Calculated properties

Task: estimate the PBE+D4 result for rock-salt NaH.
Answer: static dielectric constant 9.2

Task: estimate the GGA-PBEsol result for ScInN2 [Imma] (remark: doubtful).
Answer: static dielectric constant 51.4

Q: What does GGA-PBEsol give for defect chalcopyrite ZnGa$_2$Se$_4$ (+2% biaxial strain in the (001) plane, other dimensions held)?
A: The static dielectric constant is 11.1.

Task: estimate the LDA result for KNaH$_2$ [#123].
Answer: static dielectric constant 56.7

Task: estimate the r²SCAN result for YScGaN$_3$ [#156].
Answer: static dielectric constant 50.1

Q: What does GGA-PBEsol give for MgZnO$_2$ [#160] (+2.4% biaxial strain in the (0001) plane, other dimensions held)?
A: The static dielectric constant is 8.5.

Q: What does GGA-PBEsol give for TiSiO4 [Cmmm] (remark: doubtful)?
A: The static dielectric constant is 102.4.
In experiments on Ti0.5Si0.5O2 (alloy), the static permittivity is 23 (sol-gel film calcined at 600 C, 0.5 kHz to 13 MHz, approximate).

Task: estimate the GGA-PBEsol result for cubic ThO$_2$.
Answer: static dielectric constant 19.8
Measurements on ThO2 (Fm-3m) find a static permittivity of 18.9 (298 K).

Task: estimate the PBEsol+D3(BJ) result for cubic perovskite KZnF$_3$.
Answer: static dielectric constant 9.1
As measured, KZnF3 (Pm-3m) has a static permittivity of 8.6 (single crystal, infrared reflectivity at room temperature).

Q: What does GGA-PBEsol give for matlockite-type BaFI [P4/nmm] (+1.6% uniaxial strain along [100], other dimensions held)?
A: The static dielectric constant is 10.3.
In the lab, unstrained BaFI (P4/nmm) shows a static permittivity of 8.8.

Q: What does GGA-PBEsol give for half-Heusler TiPtSn?
A: The static dielectric constant is 25.3.

Q: What does GGA-PBE give for NaLiTe [#129]?
A: The static dielectric constant is 11.2.

Task: estimate the GGA-PBEsol result for Mg$_2$Cl$_3$Br [#187].
Answer: static dielectric constant 7.8

Q: What does r²SCAN give for GaAl$_4$PAs$_4$ [#160] (+2% biaxial strain in the (0001) plane)?
A: The static dielectric constant is 11.0.

Q: What does r²SCAN give for TiO$_2$ [#62] (+1.5% shear strain between [100] and [010])?
A: The static dielectric constant is 12.6.
In the lab, unstrained TiO2 (tetragonal) shows a static permittivity of 100 (at 1 MHz).

Q: What does GGA-PBEsol give for Cs$_2$Ag$_2$TiSe$_4$ [#132]?
A: The static dielectric constant is 8.8.

Q: What does GGA-PBEsol give for Sn$_2$GeSiO$_8$ [#65] (-1.2% uniaxial strain along [001])?
A: The static dielectric constant is 13.0.

Q: What does GGA-PBEsol give for Ca3P2 [P-3m1] (-2% uniaxial strain along [11-20])?
A: The static dielectric constant is 16.3.

Task: estimate the GGA-PBEsol result for Li$_3$N [#191] (+2% biaxial strain in the (0001) plane, other dimensions held) (remark: doubtful).
Answer: static dielectric constant 11.8
In the lab, unstrained Li3N (P6/mmm) shows a static permittivity of 6 (along c, infrared reflectivity).

Task: estimate the GGA-PBEsol result for AlGaAs$_2$ [#115] (-1.6% biaxial strain in the (001) plane) (remark: doubtful).
Answer: static dielectric constant 13.4

Q: What does GGA-PBE give for CaSnF$_6$ [#148]?
A: The static dielectric constant is 4.9.

Task: estimate the GGA-PBE result for matlockite-type LaOCl (+3% biaxial strain in the (001) plane).
Answer: static dielectric constant 23.0
When LaOCl (P4/nmm) is measured, the static permittivity is 10.8 (nanostructure, along c).

Q: What does GGA-PBEsol give for HfO2 [P42/nmc] (at 20 GPa)?
A: The static dielectric constant is 24.2.
As measured, HfO2 (phase not stated) has a static permittivity of 25 (gate dielectric).

Task: estimate the r2SCAN+D3(BJ)-ATM result for wurtzite AlP [P63mc].
Answer: static dielectric constant 9.5
Measurements on AlP (F-43m) find a static permittivity of 9.8 (300 K).